First-principles data

crystal; symmetry; system; functional; remark; result; expt.
ordered Ge₀.₁₂₅Si₀.₈₇₅; #12; neutral Si monovacancy (site 4 of 7), supercell size: 48 atoms; PBEsol; -; calculated gap between the highest occupied and lowest unoccupied levels 0.000 eV; -
scandium hafnium nitride (Sc₃Hf₅N₈); #166; neutral Hf monovacancy (site 2 of 3), 32-site supercell, all Δμ = 0 relative to the elemental phases; PBEsol; -; formation enthalpy 3.61 eV; -
Ga₆S₂SeTe₃; #8; -; r²SCAN+D3(BJ); -; average electron effective mass 0.38 mₑ; -
ScZrZn₂ intermetallic; #63; -; r²SCAN+D3(BJ)-ATM; -; formation enthalpy -0.37 eV/atom; -
V2GaC; P63/mmc; Ge substituting for Ga, 1 in 8; GAM; -; substitutional energy 0.23 eV; -
barium vanadium oxide (Ba₂VO₄); #14; -; vdW-DF-cx; -; highest spin magnetic moment among all atomic sites 0.820 μB; -
B2 MgTb; -; -; PBEsol; -; "length of lattice vector a 3.764 Å; ρ 5.705 g/cc; average nearest-neighbour interatomic distance 3.260 Å; shortest interatomic contact 3.260 Å"; a = 3.781 Å (experiment quoted from Pearson's Handbook)
CuNaO₁₆P₆; #12; -; PBEsol; -; formation enthalpy -1.99 eV/atom; -
Rh₄Pt intermetallic; #87; (001) slab, 7.6 Å thick layer; HSE06; -; work function φ 5.39 eV; -
CaCu2SiS4; I-42m; neutral Si vacancy, 32-atom cell; PBEsol; doubtful: the moment doesn't fit the electron count, so bands are partly filled on this k-mesh; "net spin magnetic moment per cell 2.168 μB; highest spin magnetic moment among all atomic sites 0.139 μB"; -
Ca₃Ni₈In intermetallic; #160; neutral Ni monovacancy (site 1 of 4), supercell size: 36 atoms; HSE06; -; electronic DOS in a window of about ±0.4 eV centered on the Fermi energy 0.501 states/eV per atom; -
RhPt₂Zn₄ intermetallic; #139; Al at the Zn position, 25% Al doping; r2SCAN; -; "length of lattice vector a 5.723 Å; lattice constant c 6.527 Å; average of the 12 shortest interatomic distances from the doping site 2.793 Å; change in average atomic volume 0.273 %"; -
strontium palladium phosphide (Sr₃PdP₄); #71; Na at the Sr position (8-fold site), 1/12 substitution; SevenNet-0 (machine-learned potential); -; substitutional energy 1.83 eV; -
Zr₂CoNi intermetallic; #11; (010) slab, 8.0 Å thick layer; HISS; -; electronic DOS in a window of about ±0.2 eV centered on the Fermi energy 0.550 states/eV per atom; -
nickel platinum silicide (Ni₃PtSi₈); #221; -; PBEsol; -; formation enthalpy -0.45 eV/atom; -
GaInSe₂Te₂; #1; -; HSEsol; -; calculated bandgap energy 1.37 eV; -
Zr4TiZn; P4/mmm; (110) surface, 4.4 Å film; SG4; -; work function φ 3.82 eV; -
HgTe; F-43m; Sb substituting for Hg, 1 in 16; PBEsol; -; calculated gap between the highest occupied and lowest unoccupied levels 0.000 eV; -
magnesium copper vanadium oxide (MgCu₂V₂O₈); #12; Nb at the vanadium position, 1/4 substitution; HSE06; not the ground state; "net spin magnetic moment per cell 4 μB; highest spin magnetic moment among all atomic sites 0.734 μB"; -
Hg₃Mg₆S₂Se₄Te₃; #8; -; HSE06; -; calculated bandgap energy 1.11 eV; -
niobium vanadium sulfide (Nb₃VS₆); #182; Mn at the vanadium position, 1/4 substitution; vdW-DF2; -; "electronic DOS in a window of about ±0.4 eV centered on the Fermi energy 0.221 states/eV per atom; degree of spin polarisation around E_F 53.84 %; net spin magnetic moment per cell 10.21 μB; highest spin magnetic moment among all atomic sites 3.607 μB"; -
CuBC₄N₄ (copper(I) tetracyanoborate); #215; Zn at the B position, 1/4 substitution; LDA; -; "calculated widest DOS gap near the Fermi level E_F 3.330 eV; calculated gap between the highest occupied and lowest unoccupied levels 0.000 eV"; -
EuHgSnS4; Ama2; neutral Sn-on-Hg antisite, 28-atom cell; r2SCAN; -; "electronic DOS in a window of about ±0.4 eV centered on the Fermi energy 1.096 states/eV per atom; degree of spin polarisation around E_F 91.44 %; net spin magnetic moment per cell 27.98 μB; highest spin magnetic moment among all atomic sites 6.878 μB"; -
Cd4HgS3Se2; Imm2; -; TM; doubtful: it includes the strain energy of another functional's geometry; formation enthalpy -0.47 eV/atom; -